DFT results

| Compound | Symmetry | Case | Theory | Average volume per atom [Å^3/atom] | experiment |
|---|---|---|---|---|---|
| ordered In0.75Ga0.25Te0.25Se0.75 | No. 156 | - | PBE+D3(BJ) | 30 | - |
| ordered RbGeCl1.5Br1.5 | No. 115 | - | SevenNet-l3i5 (machine-learned potential) | 32 | - |
| hexagonal close-packed Li | - | - | RPBE | 21 | volume 21.34 Å³/atom (78 K, diffraction) |
| Mn3FeGe4 | No. 146 | at 2 GPa | MACE-MPA-0 (machine-learned potential) | 13 | - |
| CoPt2NiSi4 | No. 6 | - | PBEsol | 13 | - |
| ordered Ba0.5Sr0.5O | No. 74 | P-1 order | LDA | 19 | - |
| ordered Rb2K0.5Na0.5AuO | No. 123 | -1.5% biaxial strain in the (001) plane | CHGNet 0.3.0 (machine-learned potential) | 31 | - |
| wurtzite InN | No. 186 | - | GFN1-xTB (tight binding) | 17 | volume 15.39 Å³/atom (diffraction) |
| Sc2In3Al3N8 | Cmm2 | - | PBE | 14 | - |
| Fe4Pt3Pd | No. 65 | +0.5% biaxial strain in the (010) plane | EAM (force field) | 13 | - |
| CrCoB2 | No. 38 | - | PBE | 8 | - |
| ordered SnZr0.5Ti0.5O3 | No. 25 | - | r2SCAN | 14 | - |
| L11 NiCu | - | - | LDA | 10 | - |
| Hf3In2Ga3 | No. 187 | - | PW91 | 21 | - |
| CuAlTe2 | No. 156 | - | LDA | 27 | - |
| VNBr | No. 164 | - | PBE+D3(BJ) | 15 | - |
| Pt2S2SeTe | P3m1 | - | PBE+D3(BJ) | 20 | - |
| InB2P3 | No. 146 | - | PBE | 16 | - |
| pyrite-type PtSb2 | - | - | PBE | 23 | volume 22.28 Å³/atom (diffraction) |
| Zr2Mo5CrN8 | No. 10 | +1.2% biaxial strain in the (001) plane | PBEsol | 10 | - |
| Ca2CdNiO6 | P4/mmm | - | PBEsol | 12 | - |
| rocksalt InAs | No. 225 | +1.6% biaxial strain in the (111) plane | LDA | 22 | unstrained InAs (F-43m): volume 27.79 Å³/atom (diffraction) |
| δ-MoN | No. 186 | - | optB88-vdW | 10 | volume 10.01 Å³/atom (diffraction) |
| Mg2OsH6 | No. 225 | +2% biaxial strain in the (111) plane | PW91 | 8 | - |
| K2PbO3 | No. 63 | - | SevenNet-0 (machine-learned potential) | 20 | K2PbO3 (P63/mcm): volume 15.87 Å³/atom (diffraction) |
| TiMo2NbS8 | No. 156 | - | PBE+D3(BJ) | 18 | - |
| inverse spinel MgGa2O4 | No. 74 | +0.75% uniaxial strain along [001] | PBEsol | 10 | - |
| ordered Mg0.5Zn1.5SnO3 | No. 25 | at 6 GPa | PBE+D3(BJ) | 13 | - |
| RuFe3Si4 | No. 146 | -1% biaxial strain in the (0001) plane | PET-OMat-S (machine-learned potential) | 11 | - |
| BiPb2NbO6 | No. 38 | - | MACE-MPA-0 (machine-learned potential) | 18 | - |
| Sr3TiO5 | I4/mcm | - | LDA+U | 14 | - |
| rock-salt InSe | Fm-3m | - | PBE | 26 | - |